DFT results

According to rev-vdW-DF2, a two-dimensional (2D) nanosheet of alpha-germanium(II) sulfide (3-layer stack) has an electron affinity (EA) of 3.76 eV. In the lab, GeS (Pnma) shows an electron affinity of 4.11 eV (photoemission ionisation energy minus band gap).
According to PW91, a (010) slab of NbTaAsP (Imm2) (3.4 Å thick) has an electron affinity (EA) of 4.90 eV.
At the PBE level, the (010) surface of YSc2N3 (Immm) (9.4 Å film) shows an electron affinity (EA) of 3.17 eV.
At the LDA level, the (0001) surface of beta-Ge3N4 (P63/m) (4.6 Å film) shows an electron affinity (EA) of 5.88 eV.
At the PBE level, a (010) slab of AlGaInP3 (Cm) (8.0 Å thick) shows an electron affinity (EA) of 4.03 eV.
According to HSEsol, a (111) slab of cubic disilver oxide (8.1 Å thick) has an electron affinity (EA) of 4.27 eV.
At the LDA level, a (11-20) slab of Mg2PCl (P-6m2) (6.7 Å thick) shows an electron affinity (EA) of 3.88 eV.
According to rVV10, a two-dimensional (2D) nanosheet of MoWS4 (Pmma) (2-layer stack) has an electron affinity (EA) of 4.33 eV.
According to HSE06, a (100) slab of ThOS (thorium oxide sulfide) (P4/nmm) (5.9 Å thick) has an electron affinity (EA) of 2.37 eV.
According to PBEsol, a (11-20) slab of SnSi3C4 (P3m1) (8.0 Å thick) has an electron affinity (EA) of 4.56 eV.
According to r2SCAN, a (001) slab of Cu2LiF5 (Cmcm) (9.7 Å thick) has an electron affinity (EA) of 7.00 eV.
According to LDA, a two-dimensional (2D) nanosheet of MoSSe (Pnma) (1L) has an electron affinity (EA) of 4.27 eV.
According to r2SCAN, a (111) slab of diamond-cubic germanium (Fd-3m) (6.7-Å-thick slab passivated with hydrogen) has an electron affinity (EA) of 4.00 eV.
At the PBE level, a two-dimensional (2D) nanosheet of Ga7AlTe2Se2S4 (remark: doubtful) shows an electron affinity (EA) of 3.93 eV.
At the PBEsol level, the (11-20) surface of Ga2NAs (P3m1) (3.6 Å film) shows an electron affinity (EA) of 3.29 eV.
At the PBE level, a (11-20) film of GeTe (about 8 Å thick, with Pb for the outermost Ge) shows an electron affinity (EA) of 3.63 eV.
At the HSE06@PBE level, a two-dimensional (2D) nanosheet of LiGaCl4 (lithium tetrachlorogallate) (C2/m) (2-layer stack) shows an electron affinity (EA) of 4.19 eV.
According to rVV10, a two-dimensional (2D) nanosheet of NiCdCl4 (C2/m) (2-layer stack) has an electron affinity (EA) of 5.82 eV.
At the revPBE level, the (11-20) surface of Sn2CGe (R3m) (7.8 Å film) shows an electron affinity (EA) of 3.94 eV.
According to r2SCAN+rVV10, a two-dimensional (2D) nanosheet of TiS2 (titanium disulphide) (P-3m1) (1L) has an electron affinity (EA) of 5.78 eV.
According to PBEsol, a (11-20) slab of Ge5SSe2Te2 (R3m) (6.0 Å thick) has an electron affinity (EA) of 4.32 eV.
According to PBE+D3(BJ), a two-dimensional (2D) nanosheet of h-gallium monotelluride (1L) has an electron affinity (EA) of 3.79 eV.
At the PBE+D3(BJ) level, a (10-10) slab of Al2GaInO6 (P-3m1) (5.5 Å thick) shows an electron affinity (EA) of 4.69 eV.
According to r2SCAN, a (001) slab of rock-salt scandium(III) nitride (11.3 Å thick) has an electron affinity (EA) of 3.28 eV.
At the PBE level, the (001) surface of rutile-type ZrO2 (P42/mnm) (6.5 Å film) shows an electron affinity (EA) of 2.47 eV. When ZrO2 (phase not stated) is measured, the electron affinity is 2.5 eV.
At the HSEsol level, a (010) slab of InTe (indium(II) telluride) (C2/m) (8.8 Å thick) shows an electron affinity (EA) of 4.37 eV.
At the PBE level, a (0001) slab of corundum-type diindium trioxide (R-3c) (14.5 Å thick) shows an electron affinity (EA) of 5.02 eV. As measured, In2O3 (Ia-3) has an electron affinity of 4.5 eV.
According to PBE0@PBE, a (110) slab of chalcopyrite magnesium silicon nitride (8.1 Å thick) has an electron affinity (EA) of 2.05 eV.
According to LDA, a (110) slab of Pb2SSe (P4/mmm) (9.0 Å thick) has an electron affinity (EA) of 3.89 eV.
According to r2SCAN, a (101) slab of SnSi2 (I41/amd) (12.0-Å-thick slab passivated with hydrogen) has an electron affinity (EA) of 3.70 eV.
According to PBE, a (11-20) slab of Bi2Mg2Sr (P-3m1) (7.3 Å thick) has an electron affinity (EA) of 3.64 eV.
According to PBE, a (11-20) slab of ilmenite-type zinc metagermanate (R-3) (7.6 Å thick) has an electron affinity (EA) of 5.50 eV.